First-principles data

Formula & Symmetry & Case & measured & Method & Remark & Result \\
\hline
hcp Zn & #194 & +1.2% equibiaxial strain in (0001) & unstrained Zn (P63/mmc): band gap = 0 eV (a metal, no gap) & DFT-PBEsol & - & calculated band gap 0.00 eV \\
ScInAlN3 & P3m1 & - & - & PW91 & - & hole mass (harmonic mean over directions) 0.717 m_e \\
γ-CuBr & - & - & volume = 23.03 Å³/atom (diffraction) & GFN1-xTB (tight binding) & - & volume 24.5 Å³/atom \\
CdHg3Se4 & P-43m & - & - & DFT-PBEsol & - & bulk modulus 52 GPa \\
AlB2N2P & I-4m2 & - & - & r2SCAN+rVV10 & - & formation energy -0.77 eV/atom \\
full-Heusler ScPd$_{2}$Sn & - & - & - & DFT-PBEsol & without LO-TO splitting & highest zone-center phonon frequency 211 cm-1 \\
CsCl-type CoAl & - & +0.8% equibiaxial strain in (001) & - & DFT-PBEsol & - & resistivity times mean free path, ρλ (in the basal plane) 16.45 10⁻¹⁶ Ω m²; resistivity times mean free path, ρλ (along c) 18.40 10⁻¹⁶ Ω m²; energy relative to the unstrained cell 1.533 meV/atom; mean in-plane stress, positive in tension 2.667 GPa \\
rock-salt BaS & Fm-3m & -1.5% biaxial strain in the (111) plane & - & RPBE & - & hole mass (harmonic mean over directions) 0.624 m_e \\
C & Fd-3m & +2% biaxial strain in the (001) plane & unstrained C (Fd-3m): volume = 5.67 Å³/atom (313 K, diffraction) & DFT-PBE & - & volume 5.9 Å³/atom \\
rutile MgF$_{2}$ & - & at 6 GPa & MgF2 (P42/mnm) at ambient pressure: volume = 10.87 Å³/atom (diffraction) & DFT-PBEsol & - & volume 10.3 Å³/atom \\
Ag & Fm-3m & - & plasma energy = 8.81 eV & PBE+D3(BJ) & - & density of states within about 0.2 eV of the Fermi level 0.264 states/eV per atom; mean Fermi velocity 14.22 10⁵ m/s; Drude plasma energy (mean over directions) 9.203 eV; resistivity times mean free path, ρλ (mean over directions) 8.384 10⁻¹⁶ Ω m² \\
SrSnTe$_{2}$ & #123 & - & - & DFT-PBEsol & - & elastic Debye temperature 197.8 K \\